Ba$_{2}$V$_{2}$Te$_{2}$O$_{11}$ in P2$_{1}$/m; PBE; mean atomic volume: 17.1 Å³/atom; vs experiment: volume = 16.18 Å³/atom (293 K, diffraction)
Co-Al compound Co$_{2}$Al$_{5}$ in P6$_{3}$/mmc; r2SCAN+D3; mean atomic volume: 13.3 Å³/atom; vs experiment: volume = 13.67 Å³/atom (diffraction)
CaB6 in Pm-3m; PBE0; mean atomic volume: 10.1 Å³/atom; vs experiment: volume = 10.21 Å³/atom (diffraction)
ordered Ba$_{0.6}$Sr$_{0.4}$TiO$_{3}$ in C2/m; HSEsol; mean atomic volume: 12.0 Å³/atom
erbium aluminum garnet (ErAG); RPBE; mean atomic volume: 11.2 Å³/atom; vs experiment: volume = 10.72 Å³/atom (102 K, diffraction)
alpha-niobium dioxide in I4$_{1}$/a; revTPSS; mean atomic volume: 11.8 Å³/atom; vs experiment: volume = 11.68 Å³/atom (diffraction)
mercury(I) sulfate in P2/c; r2SCAN+rVV10; mean atomic volume: 16.4 Å³/atom; vs experiment: volume = 16.59 Å³/atom (295 K, diffraction)
neodymium orthoferrite perovskite; RPBE; mean atomic volume: 12.5 Å³/atom; vs experiment: volume = 11.82 Å³/atom (293 K, diffraction)
monoclinic germanium phosphide; revPBE (remark: it relaxed far from the starting structure); mean atomic volume: 33.6 Å³/atom; vs experiment: volume = 20.75 Å³/atom (90 K, diffraction)
potassium copper thorium sulfide K$_{3}$Cu$_{3}$Th$_{2}$S$_{7}$ in Cmcm; optB88-vdW; mean atomic volume: 23.4 Å³/atom; vs experiment: K3Cu3Th2S7 (Pbcn): volume = 23.32 Å³/atom (273 K, diffraction)
RbTiO(AsO4) in Pna21; HSE06; mean atomic volume: 15.0 Å³/atom; vs experiment: volume = 14.89 Å³/atom (295 K, diffraction)
L12 FePd$_{3}$ in Pm$\bar{3}$m; PET-OMATPES (a learned potential that was trained on r2SCAN), at its own relaxed structure and not DFT's; mean atomic volume: 14.4 Å³/atom
Y-123 (Y-123); PBE; mean atomic volume: 13.6 Å³/atom; vs experiment: volume = 13.24 Å³/atom (diffraction)
potassium copper niobium sulfide K$_{2}$CuNbS$_{4}$ in Fddd; optB86b-vdW; mean atomic volume: 25.6 Å³/atom; vs experiment: volume = 26.50 Å³/atom (diffraction)
barium iron selenide BaFe$_{2}$Se$_{3}$ in Pnma; r²SCAN; mean atomic volume: 25.4 Å³/atom; vs experiment: volume = 24.50 Å³/atom (5 K, diffraction)
YRh2 in Fd-3m; PBE+D3; mean atomic volume: 17.3 Å³/atom; vs experiment: volume = 17.29 Å³/atom (diffraction)